First-principles data

Within HSE06, Ba1 O8 Sr1 Zr3 (Cm) is found to have a theoretical energy band gap of 5.51 eV.
Na6PO5Br (F-43m) was studied in SG4, where its incompressibility equals 40 GPa.
Bi2 P1 Sc3 (P-3m1) was studied in HSE06, where its theoretical energy band gap equals 0.00 eV.
K1 S2 Sc1 (P6<sub>3</sub>/mmc) was studied in PBEsol, where its harmonic mean of the directional hole effective masses equals 0.548 m0.
Cu5 Ir3 (P4mm) was studied in SevenNet-l3i5 (machine-learned potential), where its volume per atom equals 13.3 Å^3/atom.
Within HSE06, InAl3SbAs3 (P3m1) is found to have a volume per atom of 25.7 Å^3/atom.
Fe1 In1 Nb1 Ru1 (F-43m) ((001) plane strained biaxially by +3%) was studied in MACE-MPA-0 (machine-learned potential), where its energy relative to the unstrained structure equals 23.53 meV atom⁻¹ and its mean in-plane stress σ<sub>∥</sub> (positive = tensile) equals 7.688 GPa.
As2 S1 Se2 (C2/m) (pressure: 2 GPa) was studied in rev-vdW-DF2, where its median optical transition energy equals 2.269 eV.
In6 O12 W1 (R-3) (in the Tl<sub>6</sub>WO<sub>12</sub> lattice) was studied in HSE06, where its theoretical E<sub>g</sub> (direct) equals 2.877 eV.
Ge2 Ir1 La1 Mg1 (I-4m2) was studied in PBEsol, where its mean density of states in a window of roughly ±0.2 eV centred on E<sub>F</sub> equals 0.463 states/eV per atom.
Al3 Co1 Mn2 (P4/mmm) ((001) plane strained biaxially by -3%) was studied in PBEsol, where its volume per atom equals 12.0 Å^3/atom.
As1 B2 Ga4 N4 P1 (Cm) was studied in mBEEF, where its harmonic mean of the directional hole effective masses equals 0.313 m0.
Within r2SCAN, Ga1 Mg2 Ni1 O6 (R3) ((0001) plane strained biaxially by +1%) is found to have a magnetic moment of 0.10 μB/atom.
Bi2 Cu3 K1 Rb2 (R-3m) was studied in PBEsol, where its incompressibility equals 19 GPa.
Within r²SCAN+rVV10, Mo2 Se3 Te5 W2 (P3m1) (remark: doubtful: it includes the strain energy of another functional's geometry) is found to have an E<sub>f</sub> of -0.34 eV atom⁻¹.
Within MACE-MPA-0 (machine-learned potential), Mg1 Se6 Sn5 (C2/m) is found to have a wavenumber of the lowest-lying optical phonon at the Brillouin zone centre (negative if imaginary) of 42.05 cm⁻¹.
Co3 Pt5 (P4/mmm) was studied in r2SCAN, where its magnetic moment equals 1.00 μB/atom.
Within PBEsol+DMFT, La1 Mn2 Sn2 (I4/mmm) is found to have a largest lasting magnetic moment of any d shell in the paramagnetic regime of 3.403 μB and a largest instantaneous d-shell moment m<sub>inst</sub> of 3.572 μB.
Within r2SCAN, LaPdAl (C2/m) is found to have a Debye temperature from elastic constants of 257.5 K.
In6 Rh4 Sc3 Zr3 (Amm2) (pressure: 4 GPa) was studied in r2SCAN, where its mean density of states in a window of roughly ±0.4 eV centred on E<sub>F</sub> equals 0.539 states/eV per atom.
Within r²SCAN+D3(BJ), C7H5Br2NO2 (P-1) is found to have a unit-cell parameter a of 4.285 angstrom, a b lattice parameter of 8.674 angstrom, a unit-cell edge length c of 11.73 angstrom, a crystallographic density D<sub>x</sub> of 2.393 g/cm3, an avg. NN distance r<sub>NN</sub> of 1.238 angstrom and a distance from oxygen to the closest atom in its first coordination shell of 0.978 angstrom. In experiments on it, a = 4.259, b = 8.674, c = 12.083 Å (single crystal, 293 K, single-crystal X-ray diffraction, on the paper's own axes).
LaMnNP (P4/nmm) (no spin) was studied in RPA@PBEsol (remark: doubtful: it includes the strain energy of another functional's geometry), where its ΔE vs. FM start equals 69.89 meV per Mn atom.
MgSc2S4 (R-3m) was studied in MGGAC, where its theoretical energy band gap equals 2.31 eV. As measured, MgSc2S4 (Fd-3m) has a band gap of 3.0 eV (powder, 300 K, optical).
Within PBEsol, Cu4 Hf1 Sc5 (P4/mmm) is found to have a wavenumber of the lowest-lying optical phonon at the Brillouin zone centre (negative if imaginary) of 52.65 cm⁻¹.